First-principles data

Within PBE, Fe2NiSr2N3 in C2/c is found to have a net magnetic moment μ of 0.00 μB/atom.
Within r²SCAN, ordered MnCo2Ge0.5Si0.5 in R-3m is found to have a cell volume per atom of 11.2 Å³/atom.
Within HSE06, Tl4BaSnTe4 in R-3m is found to have a calculated Eg of 1.07 eV.
AlGdGeH in P3m1 was studied in r²SCAN, where its binding energy averaged over all H atoms in the crystal equals -0.06 eV per atom, its ΔV/V0 on H insertion (V0 = volume of the H-free host) equals 5.0 %, its E_hull of the fully H-depleted phase (that phase excluded from the hull) equals 14 meV per atom, its hull distance of the fully H-depleted structure equals 14 meV per atom and its mean hydrogen binding energy equals -0.06 eV.
Within PBE, ordered Cs0.2Li0.8Cl in Cmmm is found to have a cell volume per atom of 23.1 Å³/atom.
CoUC2 in P4/nmm was studied in PBE, where its cell volume per atom equals 11.0 Å³/atom.
AlCr3C in Pm-3m (ISPIN = 1) was studied in r²SCAN, where its compression modulus equals 242 GPa.
InGePN4 in I-4 was studied in r²SCAN, where its cell volume per atom equals 12.4 Å³/atom.
Within the filling of voids (a learned potential's choice of filling), Fe3Li4O8 in C2 (element: Li) is found to have a moles of Li atoms taken up per mole of host formula units of 1.
Cu2HfSc2P4 in P-3m1 (ISPIN = 1) was studied in r²SCAN, where its compression modulus equals 116 GPa.
MnFeSi2N4 in P21 was studied in r²SCAN, where its calculated Eg equals 1.02 eV.
Within HSE06, Cu2BaSe2 in Pnma is found to have a calculated Eg of 1.75 eV. Measurements on Cu2BaSe2 (Pnma) find a band gap of 1.63 eV (diffuse reflectance).
AlBeLiN2 in P21/c was studied in HSE06, where its calculated direct band gap equals 4.80 eV.
Within r²SCAN, Tl4Cu2Fe4O9 in Cm is found to have a cell volume per atom of 16.9 Å³/atom.
Within PBE, CuO in P42/m is found to have a net magnetic moment μ of 0.04 μB/atom.
Within optB88-vdW, Hg3Tl2S4 in C2 is found to have a cell volume per atom of 27.1 Å³/atom. When Hg3Tl2S4 (C2/c) is measured, the volume is 25.07 Å³/atom (293 K, diffraction).
cubic InAgCs2Cl6 was studied in r²SCAN, where its mass density equals 4.00 g/cm^3, its energy above the convex hull of competing phases equals -20 meV per atom and its cohesive energy (E_coh) equals 3.13 eV per atom.
Bi2NBr2F in Pm was studied in r²SCAN+rVV10, where its formation enthalpy equals -0.81 eV per atom.
Eu2H6BCl in Cm was studied in r²SCAN, where its net magnetic moment μ equals 1.40 μB/atom.
RuZr6Sb2 in P-62m was studied in r²SCAN, where its mass density equals 7.56 g/cm^3, its energy above the convex hull of competing phases equals 7 meV per atom, its cohesive energy (E_coh) equals 5.72 eV per atom and its N(EF) equals 0.96 per eV per atom.
MgCs2GeF6 in Fm-3m was studied in HSE06, where its calculated Eg equals 6.22 eV.
Within PBE, ordered LiBr0.2Cl0.8 in Cmc21 is found to have a formation enthalpy of -1.81 eV per atom.
AlLiF4 in I41md was studied in r²SCAN, where its modulus of elasticity in shear equals 51 GPa and its Young's modulus E equals 129 GPa.
VCrF5 in C2/c was studied in PBE+U, where its mass density equals 3.30 g/cm^3.
Within r²SCAN, Mn2O3 in I4/m is found to have a mass density of 4.30 g/cm^3, an energy above the convex hull of competing phases of 161 meV per atom and a cohesive energy (E_coh) of 4.91 eV per atom. In the lab, Mn2O3 (phase not stated) shows a density of 4940 kg/m³ and a cohesive energy of 4.71 eV per atom (heats of formation).
Within PBE, Ba2TiO4 in C2/m is found to have a cell volume per atom of 18.1 Å³/atom. Experiment gives Ba2TiO4 (P21/c) a volume of 17.61 Å³/atom (diffraction).
Within r²SCAN, V2O5 in Fdd2 is found to have a cell volume per atom of 18.2 Å³/atom. In experiments on V2O5 (Pmmn), the volume is 12.80 Å³/atom (292 K, diffraction).
Within HSE06, Pb2BiO6As in Cmc21 is found to have a calculated Eg of 3.83 eV.
FeF3 in R3 was studied in r²SCAN+U, where its maximum atomic magnetic moment μ_max equals 4.09 μB, its magnetisation μ0M equals 0.00 T and its energy advantage of parallel spin alignment over the best alternative arrangement equals -129 meV per magnetic atom. Experiment gives FeF3 (R-3c) a saturation magnetisation of 0.004 T (300 K). Experiment gives FeF3 (pyrochlore, Fd-3m) an ordered moment of 3.32 μB (for Fe, neutron diffraction).
Within PBE, H3OYF4 in Cc is found to have a formation enthalpy of -2.49 eV per atom.
Within r²SCAN, Cs2PbTa2O7 in Imm2 is found to have a formation enthalpy of -2.57 eV per atom.
BiYBa2O6 in R-3 was studied in r²SCAN, where its net magnetic moment μ equals 0.00 μB/atom.